{"formula": "WO3", "sg": "Pm-3m", "case": "+2% uniaxial strain along [001]", "xc": "HSE06@PBE", "computed band gap [eV]": 2.10, "measured": "unstrained WO3 (phase not stated): band gap = 2.6 eV (direct)"}
{"formula": "trigonal SnGe₇Pb₄", "sg": "P3m1", "xc": "PBEsol", "density [g/cm³]": 6.874, "mean distance to the nearest neighbour [Å]": 2.615, "lattice constant a [Å]": 4.324, "lattice constant c [Å]": 21.71, "mean distance from the Pb site to its 4 nearest neighbours [Å]": 2.732}
{"formula": "monoclinic Zn₃CdMg₂O₆", "sg": "Cm", "xc": "vdW-DF-cx", "mean electron effective mass [electron masses]": 0.21}
{"formula": "orthorhombic MoTiW₂Se₈", "sg": "Pmm2", "case": "(010)-plane biaxial strain: +1%", "xc": "r2SCAN+D3(BJ)", "density of states within about 0.4 eV of the Fermi level [states/eV per atom]": 0.246, "energy relative to the unstrained cell [meV/atom]": 2.554, "mean in-plane stress, positive in tension [GPa]": 2.089}
{"formula": "cubic TaNaO₃", "sg": "Pm-3m", "case": "uniaxial strain ∥ [001]: -1.5%", "xc": "PBE", "lowest optical phonon at the zone centre (negative if imaginary) [cm⁻¹]": -92.97}
{"formula": "cubic MoC", "sg": "F-43m", "case": "cell parameters taken from TaC", "xc": "LDA+SOC", "remark": "without LO-TO splitting", "highest zone-center phonon frequency [cm⁻¹]": 505}
{"formula": "orthorhombic TiZrHf₂O₈", "sg": "Pmm2", "xc": "r²SCAN", "remark": "doubtful", "mean electron effective mass [electron masses]": 3.35}
{"formula": "In3AlP4", "sg": "P-4m2", "case": "on the lattice of Ga3AlP4", "xc": "WC", "computed smallest direct gap [eV]": 1.381, "measured": "In3AlP4 (alloy, P63mc): band gap = 2.05 eV (nanostructure, 300 K, cathodoluminescence)"}